Within DFT (r2SCAN), PbZn₂Ge₂ in I4/mmm is found to have a DOS near EF (about ±0.2 eV) of 0.264 states/eV per atom.
Within DFT (r2SCAN), Sr₂HfMnO₆ in P4/mmm (remark: not the ground state; doubtful) is found to have a DOS near EF (about ±0.2 eV) of 0.086 states/eV per atom and a degree of spin polarisation around EF of -14.39 %.
fcc Au was studied in DFT (r2SCAN), where its DOS near EF (about ±0.2 eV) equals 0.268 states/eV per atom, its average vF equals 14.32 10⁵ m/s, its GH equals 19.42 GPa, its Young's modulus (Voigt–Reuss–Hill average) equals 55.93 GPa, its Poisson's ratio νH in the Hill approximation equals 0.440 and its polycrystalline longitudinal elastic wave velocity vl equals 3.111 km s⁻¹. In the lab, Au (Fm-3m) shows a shear modulus of 27 GPa (fcc), a Young's modulus of 78 GPa (fcc), a Poisson's ratio of 0.42 (hard drawn) and a longitudinal speed of sound of 3.24 km/s (approximate).
Within DFT (PBEsol), B2 CoGa is found to have a DOS near EF (about ±0.2 eV) of 0.706 states/eV per atom and an average vF of 2.657 10⁵ m/s.
Within DFT (PBEsol), Mn₂SSe in P3m1 (remark: not the ground state; doubtful) is found to have a DOS near EF (about ±0.2 eV) of 0.411 states/eV per atom and a degree of spin polarisation around EF of -39.13 %.
SnSi₃Ge₄ in P3m1 (+4.5% shear strain between [0001] and [1-100]) was studied in DFT (r2SCAN), where its DOS near EF (about ±0.2 eV) equals 0.066 states/eV per atom, its strain energy Es equals 6.415 meV/atom and its τ equals 1.967 GPa.
HfSnTe4 in P4/mmm (at 1 GPa) was studied in DFT (LDA), where its DOS near EF (about ±0.2 eV) equals 0.629 states/eV per atom.
MgCu2-type LuAl₂ was studied in revPBE, where its DOS near EF (about ±0.2 eV) equals 0.574 states/eV per atom.
Within DFT (PBEsol), HfAg5Sn2 in Pmm2 (+1% biaxial strain in the (100) plane) is found to have a DOS near EF (about ±0.2 eV) of 0.423 states/eV per atom, a strain energy Es of 1.743 meV/atom and a mean in-plane stress σ∥ (positive = tensile) of 1.459 GPa.
Within DFT (LDA), antiperovskite Co3SnC in Pm-3m (-1.2% biaxial strain in the (001) plane) is found to have a DOS near EF (about ±0.2 eV) of 1.023 states/eV per atom, a degree of spin polarisation around EF of 9.93 % and a maximum local spin moment of 0.352 μB.
Nb2V2CN3 in Imm2 (-1.5% uniaxial strain along [001]) was studied in DFT (PBEsol), where its DOS near EF (about ±0.2 eV) equals 0.488 states/eV per atom, its strain energy Es equals 3.249 meV/atom and its σ (uniaxial, tension positive) equals -6.914 GPa.
Within DFT (PBEsol), Ta₂SiN in P4/mmm is found to have a DOS near EF (about ±0.2 eV) of 0.511 states/eV per atom and an average vF of 6.478 10⁵ m/s.
NbTi₂O₆ in P3̄m1 was studied in DFT (PBE) (remark: doubtful: the average over energy may be far from the value at the Fermi level itself, and can even change the other way), where its DOS near EF (about ±0.2 eV) equals 0.589 states/eV per atom.
Within DFT (PBEsol), V₃Mn₃Sn₂ in Pm (+2% uniaxial strain along [010], other dimensions held) (remark: doubtful) is found to have a DOS near EF (about ±0.2 eV) of 0.799 states/eV per atom, a degree of spin polarisation around EF of 8.02 %, a maximum local spin moment of 1.746 μB, a strain energy Es of 4.661 meV/atom and a σ (uniaxial, tension positive) of 5.237 GPa.
Ti₂V₂Si₃Ge in Pm (-1.2% uniaxial strain along [100]) was studied in PW91, where its DOS near EF (about ±0.2 eV) equals 0.705 states/eV per atom.
FeB in Pnma (-0.5% uniaxial strain along [001]) was studied in DFT (PBEsol), where its DOS near EF (about ±0.2 eV) equals 0.787 states/eV per atom, its degree of spin polarisation around EF equals -77.73 %, its maximum local spin moment equals 1.159 μB, its strain energy Es equals 0.233 meV/atom and its σ (uniaxial, tension positive) equals -2.133 GPa. Experimentally, unstrained FeB (Pnma) has an ordered moment of 1.1 μB (for Fe, 4 K, magnetisation).